First-principles data

PET-OMat-S (machine-learned potential) gives indium disilicate (In$_{2}$Si$_{2}$O$_{7}$) [C2/m] (biaxially strained by +3% in the (100) plane) an atomic volume of 12.8 Å³/atom. Measurements on unstrained In2Si2O7 (C2/m) find a volume of 11.89 Å³/atom (300 K, diffraction).
PBE predicts that Pt$_{5}$Ba [P6/mmm] (+1.5% equibiaxial strain in (0001), other strain components zero) has a density of states within about 0.2 eV of the Fermi energy of 0.697 states/eV per atom, an E$_{strain}$ of 7.496 meV per atom and a half-trace of the in-plane stress tensor (compression negative) of 4.068 GPa.
PBEsol predicts that NiIrMn$_{6}$N$_{2}$ [P4/mmm] (at 5 GPa) has a density of states within about 0.2 eV of the Fermi energy of 1.198 states/eV per atom.
PET-OMat-S (machine-learned potential) predicts that rock-salt yttrium monoselenide has an atomic volume of 24.0 Å³/atom. Experimentally, it has a volume of 23.19 Å³/atom (diffraction).
GFN1-xTB (tight binding) predicts that a two-dimensional (2D) nanosheet of Mo$_{2}$SeS$_{3}$ (biaxially strained in plane by -1.6%) (remark: without LO-TO splitting) has a highest-frequency Γ mode without LO–TO splitting of 404 cm^-1.
SevenNet-0 (machine-learned potential) predicts that GaPt$_{2}$La$_{2}$As [Imm2] has an isotropic shear modulus μ (Hill approximation) of 16.28 GPa and an isotropic Young's modulus in the Voigt–Reuss–Hill (VRH) scheme of 46.17 GPa.
PBE gives V$_{2}$Ti$_{4}$ZrN$_{7}$ [R3m] an atomic volume of 9.7 Å³/atom.
SevenNet-l3i5 (machine-learned potential) predicts that CuAl2-type dichromium boride has an atomic volume of 9.4 Å³/atom. In experiments on it, the volume is 9.67 Å³/atom (diffraction).
PBEsol gives hexagonal yttrium oxide [P$\bar{3}$m1] a c$_{33}$ of 181.5 GPa and a c$_{44}$ of 87.21 GPa.
PET-OMat-S (machine-learned potential) predicts that Co$_{2}$W [P$\bar{3}$m1] has an atomic volume of 12.5 Å³/atom.
PET-OMAD-S (machine-learned potential) predicts that In$_{7}$Au$_{4}$Sb [Amm2] (-3% [010] uniaxial strain) has an atomic volume of 23.5 Å³/atom.
rev-vdW-DF2 gives ScB5N6 [P-62m] (on the lattice of AlB5N6) a CBM effective mass of 0.71 m0.